First-principles data

β-SbO2 (C2/c) | r²SCAN | volume 12.9 Å³ per atom [lab value: volume 12.66 Å³/atom (diffraction)]
Ba2PbF6 (Immm) | HSE | volume 19.1 Å³ per atom
BaBr6CsSb (No. 149) | MS-PBEl | volume 50.4 Å³ per atom
InY3 (No. 123) | r²SCAN | volume 30.3 Å³ per atom
Ge2HfO8Ti (No. 82), at 8 GPa | DFT-LDA | volume 9.3 Å³ per atom
Ir5Pt (Cmmm), -1% biaxial strain in the (001) plane | GGA-PBEsol | volume 14.0 Å³ per atom
LuRu2B2 (I4/mmm) | r²SCAN | volume 14.3 Å³ per atom
ZrTi2SnS8 (P2/m), +0.75% biaxial strain in the (001) plane | GFN1-xTB (tight binding) (remark: doubtful: it relaxed to a cell whose proportions differ from the given one's by over 8%) | volume 18.2 Å³ per atom